Calculated properties

compound & symmetry & theory & result & expt. \\
\hline
SnP2O6F2 & P-3 & r2SCAN+rVV10 & ratio of bulk to shear moduli (K/G) 1.15; longitudinal sound velocity vL 4.21 km/s; transverse sound velocity 2.67 km/s; average sound speed v_avg 2.94 km/s; ΘD 371 K; lower limit of lattice thermal conductivity 0.96 W m-1 K-1 & - \\
Rb2PdSe2 & Immm & r2SCAN+rVV10 & modulus of rigidity (G) 15.3 GPa; modulus of elasticity 39.8 GPa; Poisson's ratio 0.30; density ρ 5.02 g/cm³; B 31.9 GPa; universal anisotropy 2.4 & - \\
Rb2KAg3P2 & R-3m & r2SCAN+rVV10 shifted to the HSE06 gap & index of refraction at 589 nm for light polarized perpendicular to the c-axis 3.48; refractive index nc at 589 nm 2.86 & - \\
Sn4Cu4Sr3 & Immm & r²SCAN & average QTAIM charge of Sr 1.40 e; average QTAIM charge of Cu -0.43 e; average QTAIM charge of Sn -0.62 e & - \\
Sn4La2Ca3 & P21/c & r²SCAN & NN Sn–Sn separation 2.91 Å; distance between the nearest calcium and tin atoms 3.15 Å; distance between the nearest lanthanum and tin atoms 3.33 Å & - \\
Ni2CaAs2 & I4/mmm & HSE06 & calculated energy gap 0.00 eV & band gap = 0 eV (a metal, no gap) \\
Mn3Rb2O4 & C2/c & r2SCAN+U & calculated lowest direct bandgap 1.54 eV & - \\
BaRh2Zn & R3m & r²SCAN & orbital-resolved DOS at EF for Ba 5d (eV⁻¹ per Ba atom) 0.12; orbital-resolved DOS at EF for Rh 4d (eV⁻¹ per Rh atom) 1.49; orbital-resolved DOS at EF for Zn 3d (eV⁻¹ per Zn atom) 0.021 & - \\
SrLiBO3 & P21/c & r²SCAN & average electron effective mass 0.57 mₑ & - \\
Ga2MnBr6Cl2 & C2/m & r2SCAN+U+rVV10 & formation energy from the elements -1.11 eV/atom & - \\
Ca2NAt & R-3m & r²SCAN & mean Bader atomic volume of calcium 14.1 Å^3; mean Bader atomic volume of nitrogen 23.8 Å^3; mean Bader atomic volume of astatine 43.4 Å^3 & - \\
ordered Mg0.75Hg0.25 & R32 & r²SCAN & distance between the nearest magnesium and mercury atoms 2.79 Å; NN Mg–Mg separation 2.95 Å & - \\
Ag2InSnS4 & Pmn21 & HSE06 & calculated band gap with SOC 0.00 eV & - \\
AlInZnS4 & I-4 & HSE06 & calculated lowest direct bandgap 3.29 eV; calculated band gap with SOC 3.27 eV & - \\
Ag3O6Se & Cmc21 & r²SCAN & net spin moment 0.00 Bohr magnetons per atom & - \\
TiPd8Al2 & Immm & r²SCAN & orbital-resolved DOS at EF for Ti 3d (eV⁻¹ per Ti atom) 1.06; orbital-resolved DOS at EF for Pd 4d (eV⁻¹ per Pd atom) 0.21; orbital-resolved DOS at EF for Al 3p (eV⁻¹ per Al atom) 0.36 & - \\